With GW (G0W0@PBE), we obtain for Sc2O2Se (No. 139) (P = 15 GPa) a theoretical bandgap of 2.47 eV.
Calculations on the Fe-Ni compound Fe2Ni3 (No. 139) with PBE yield a formation enthalpy of -0.06 eV/atom.
Calculations on the tantalum oxide Ta2O5 (No. 25) ([001]–[100] shear strain: +0.75%) with PBE yield an electron effective mass of 0.57 m_0.
Calculations on CuAlTe2 (P3m1) (-3% biaxial strain in the (0001) plane, other dimensions held) with AM05 (remark: without LO-TO splitting) yield a maximum zone-center phonon frequency (no LO-TO splitting) of 362 1/cm.
With MACE-MPA-0 (machine-learned potential), we obtain for the manganese vanadium niobium oxide Mn2VNbO6 (No. 146) (remark: not the ground state) an elastic constant C11 of 207.8 GPa, an elastic constant C12 of 179.3 GPa, an elastic constant C13 of 97.18 GPa, an elastic constant C33 of 162.3 GPa and an elastic constant C44 of -152.8 GPa.
Calculations on pyrochlore Y2Mn2O7 (ferromagnetic configuration) with PBEsol yield a theoretical bandgap of 1.10 eV.
With SevenNet-l3i5 (machine-learned potential), we obtain for the lead hafnium tin oxide Pb2HfSnO6 (No. 25) a wavenumber of the lowest-lying optical phonon at the Brillouin zone centre (negative if imaginary) of -55.15 1/cm.
Calculations on HFeO2 (No. 2) (P = 4 GPa) with PBEsol yield a directionally averaged hole effective mass (harmonic mean) of 1.084 m_0 and a largest atomic spin magnetic moment of 3.586 Bohr magnetons. Experimentally, HFeO2 (Pnma) has an ordered moment of 4.45 μB (for Fe, at 15 K, by neutron diffraction, on a powder).
With rev-vdW-DF2, we obtain for BiGa3Se2Te4 (No. 160) a theoretical bandgap of 0.00 eV.
Calculations on GeSiN2O (No. 4) (under biaxial strain of -0.75% in the (010) plane) with PBEsol yield a first-shell Si bond distance (max.) of 1.735 Å and an out-of-plane strain normal to (010) of 0.160 %.
With HSE06@PBE, we obtain for NaO4I (I41/a) (+2.4% uniaxial strain along [110], other dimensions held) a theoretical minimum direct energy gap of 4.029 eV.
With PBE+D3(BJ), we obtain for the molybdenum rhenium sulfide Mo3ReS8 (No. 187) ([11-20] axis strained uniaxially by +1%) an average DOS within approximately ±0.4 eV of the Fermi level of 0.258 states/eV per atom, a strain-induced change in total energy of 0.895 meV/atom and a uniaxial stress σ (positive in tension) of 1.645 GPa.